Computed values

Sc₄SeS₂ (R3̄m, No. 166); SevenNet-0 (machine-learned potential); bulk modulus K 58 GPa
Ni3Fe (Pmmn), -2% biaxial strain in the (001) plane; HSE06; calculated band gap E_g 0.0 eV
NbPt₃ (Pm3̄m, No. 221), +0.75% [001] uniaxial strain; r²SCAN; mean atomic volume 16 Å^3/atom [observed: unstrained NbPt3 (P21/m): volume = 15.35 Å³/atom (diffraction)]
CaBiSeS (R3m, No. 160); mBEEF; E_f -1.0 eV atom⁻¹